First-principles data

formula & symmetry & system & functional & average volume per atom [Å³/atom] & expt. \\
\hline
orthorhombic SrIr$_2$B$_2$ & Fddd & - & PET-OMAD-S (machine-learned potential) & 15.0 & volume 15.19 Å³/atom (diffraction) \\
hexagonal Pt$_2$Si$_3$ & P6$_3$/mmc & +0.5% uniaxial strain along [11-20] & PET-OMat-S (machine-learned potential) & 16.3 & - \\